| formula | space group | system | theory | remark | calculated band gap [eV] | observed |
|---|---|---|---|---|---|---|
| KCu$_{2}$NbSe$_{4}$ | Ama2 | at 4 gigapascals | PBE | - | 1.3 | - |
| TlNaTiF$_{6}$ | F$\bar{4}$3m | - | r2SCANh | - | 4.8 | - |
| CaMgMnO$_{4}$ | Fmm2 | - | PBE0 | - | 3.2 | - |
| InAlO3 | R3c | on the lattice of GaAlO3 | r2SCAN | - | 3.7 | - |
| orthorhombic stannous fluoride | - | -1% uniaxial strain parallel to [100] | LDA | - | 3.3 | - |
| CdZn$_{3}$S$_{3}$Se | Cm | - | PBE0@PBE | - | 3.2 | - |
| Si$_{3}$Ge$_{2}$Sn | P3m1 | -0.5% (0001) biaxial strain | GW (G0W0 from PBE) | - | 0.6 | - |
| YAlN$_{2}$ | P$\bar{6}$m2 | - | PBE0@PBE | - | 2.3 | - |
| Li$_{2}$GeTeO$_{6}$ | R3 | same cell size and shape as Li$_{2}$ZrTeO$_{6}$ | HSE06 | - | 2.1 | unstrained Li2GeTeO6 (R3): band gap = 4.65 eV (powder, diffuse reflectance) |
| SnSiTe | P4/nmm | +1.6% (001) biaxial strain | LAK | - | 0.0 | - |
| AgCuAu | I4mm | - | LAK | - | 0.0 | - |
| W$_{2}$TeO$_{9}$ | Cmmm | - | HSE06@PBE | - | 2.3 | - |
| alpha-gallium arsenate | - | +0.8% (10$\bar{1}$0) biaxial strain | HSE06@PBE | - | 5.1 | - |
| HfTi$_{7}$Si$_{8}$ | Cm | -2.4% uniaxial deformation along [010], cell otherwise fixed | r2SCAN | - | 0.0 | - |
| Zr$_{3}$Cl$_{4}$F$_{2}$ | - | 2D sheet, uniaxially strained in-plane by +1.5%, normal to a shortest lattice vector | HSE06@PBE | - | 1.7 | - |
| sodium oxide (Na$_{2}$O) | Pn$\bar{3}$m | - | HSEsol | - | 1.8 | - |
| Co3PdGeSi3 | R3 | -3.6% uniaxial strain along [0001] | PBE+rVV10L | - | 0.0 | - |
| GaAl5P6 | P3m1 | on the lattice of GaAl5As6 | PBE | - | 1.5 | - |
| Ga$_{2}$AlAs$_{2}$P | I$\bar{4}$m2 | - | GW (G0W0 from PBE) | - | 1.9 | - |
| Pt$_{2}$Rh | P$\bar{3}$m1 | - | PW91 | - | 0.0 | - |
| calcite-type scandium borate | - | - | GW (G0W0 from PBE) | - | 6.9 | - |
| W$_{6}$MoN$_{7}$ | P$\bar{6}$m2 | +1% (11$\bar{2}$0) biaxial strain | optB86b-vdW | - | 0.0 | - |
| TaVCrC | P$\bar{3}$m1 | at 12 gigapascals | LDA | - | 0.0 | - |
| rutile tin dioxide | P4$_{2}$/mnm | +1.6% uniaxial strain parallel to [001] | PBEsol | doubtful | 0.9 | SnO2 (P42/mnm): band gap = 3.6 eV (n-type) |